With r²SCAN, we obtain for CsIO4 [I4_1/amd] a theoretical density of 3.59 g/cm3, a decomposition energy ΔE_d (compound minus competing phases) of 141 meV atom⁻¹ and a cohesion energy of 2.93 eV atom⁻¹. Measurements on CsIO4 (Pnma) find a density of 4.259 g/cm³ (288 K).
Calculations on Fe9O10 [P-1] with r2SCAN+U yield a site magnetic moment (max.) of 3.90 Bohr magnetons, a magnetisation μ_0M of 0.12 T and a ferromagnetic stabilization energy relative to the lowest competing magnetic order of -53 meV per magnetic atom. As measured, Fe0.9O (alloy, Fm-3m) has a saturation magnetisation of 0.251 T (298 K, anomalous ferromagnetic-like off-stoichiometric sputtered film, antiferromagnetic in bulk, SQUID magnetometry).
With RPBE, we obtain for AgKS [P6_3/mmc] (compare: structure) a V_RPBE of 27.73 Å³ per atom and a ΔE_f (RPBE) of -0.641 eV atom⁻¹.
Calculations on GdBS3 [Pna2_1] with GGA-PBE yield a site magnetic moment (max.) of 6.90 Bohr magnetons, a magnetisation μ_0M of 0.00 T and a ferromagnetic stabilization energy relative to the lowest competing magnetic order of -1 meV per magnetic atom.
With r2SCAN+D4, we obtain for α-BiB3O6 [C2] a magnetization M of 0.00 μ_B/atom.
Calculations on Gd2O6S [C2/c] with r²SCAN yield a compression modulus of 128 GPa.
Calculations on Fe2Na3O5 [P1] with HSE yield a bandgap calculated with the HSE06 hybrid functional of 1.54 eV.
With HSE06+D3, we obtain for ThLiNaN2 [P-3m1] an E_form of -1.05 eV atom⁻¹.
With r²SCAN, we obtain for CaCrO4 [I41/a] a theoretical density of 3.51 g/cm3, a decomposition energy ΔE_d (compound minus competing phases) of 27 meV atom⁻¹ and a cohesion energy of 5.32 eV atom⁻¹. In the lab, CaCrO4 (I41/amd) shows a density of 3.12 g/cm³.
Calculations on W2Se3S [R3m] with r2SCAN+rVV10 yield a theoretical density of 8.77 g/cm3, a decomposition energy ΔE_d (compound minus competing phases) of 3 meV atom⁻¹ and a cohesion energy of 5.35 eV atom⁻¹.
With r²SCAN, we obtain for ThBeN2 [R-3m] a computed band-gap energy of 2.75 eV.
With r2SCAN with independent particles and G0W0's gap, we obtain for cubic perovskite CaCsH3 (gap: G0W0, wavelength: 589, thickness: 500) an electronic contribution to the relative permittivity at the independent-particle level of 2.76.
With r²SCAN, we obtain for CuBaGe2O6 [P-4] a site magnetic moment (max.) of 0.66 Bohr magnetons, a magnetisation μ_0M of 0.00 T and a ferromagnetic stabilization energy relative to the lowest competing magnetic order of -4 meV per magnetic atom.
With r2SCAN+rVV10 with independent particles and HSE06's gap, at long wavelengths, we obtain for vacancy-ordered double perovskite Cs2PtBr6 [Fm-3m] (gap: HSE06, wavelength: 589, thickness: 500) a static refractive index in the independent-particle approximation of 2.08 and an IPA birefringence Δn(0) in the static limit of 0.000. In the lab, Cs2PtBr6 (Fm-3m) shows a refractive index of 1.972 (powder, at 589 nm, grain immersion in white light).
With r2SCAN+rVV10, we obtain for wurtzite-stannite SnHgAg2S4 a cell volume per atom of 24.3 Å³ per atom.
With r2SCANh, we obtain for Lu3Hf4Nb3O20 [P-1] an E_form of -3.59 eV atom⁻¹.